{"compound": "CaMg2Bi2", "space_group": "P-3m1", "system": "(11-20) facet, 7.1 Å thick film", "method": "PBE", "electron affinity [eV]": 3.56}
{"compound": "In2SeS", "space_group": "R3m", "system": "sheet, 1 layer", "method": "r2SCAN+D3(BJ)", "computed band gap [eV]": 2.13}
{"compound": "Mn4Si3Ge", "space_group": "R3", "system": "As substituting for Si, 16.7% As", "method": "r2SCAN", "density of states within about 0.4 eV of the Fermi level [states/eV per atom]": 0.420, "spin polarisation near the Fermi level [%]": -21.53, "net spin moment of the cell [μB]": 16.55, "largest spin moment on one atom [μB]": 2.452}
{"compound": "orthorhombic perovskite lanthanum scandium oxide", "method": "PBEsol", "computed band gap [eV]": 3.94, "experimental value": "band gap 6.0 eV (onset of optical conductivity)"}
{"compound": "FeSb2 (iron diantimonide)", "space_group": "Pnnm", "system": "(010) facet, 9.8 Å thick film", "method": "PBE", "density of states within about 0.2 eV of the Fermi level [states/eV per atom]": 0.776, "spin polarisation near the Fermi level [%]": -33.73, "largest spin moment on one atom [μB]": 2.015}
{"compound": "ferroelectric orthorhombic hafnium dioxide", "method": "LDA", "computed band gap [eV]": 4.35, "experimental value": "HfO2 (amorphous): band gap 5.7 eV (electron energy loss spectroscopy)"}
{"compound": "Co2GaSn", "space_group": "P4/mmm", "system": "(110) facet, 4.3 Å thick film", "method": "SevenNet-0 (machine-learned potential)", "surface energy [J/m2]": 0.94}
{"compound": "HfZrSi2O8", "space_group": "I-4m2", "method": "HSEsol", "computed widest gap near the Fermi level [eV]": 6.411, "computed gap between filled and empty levels [eV]": 6.411}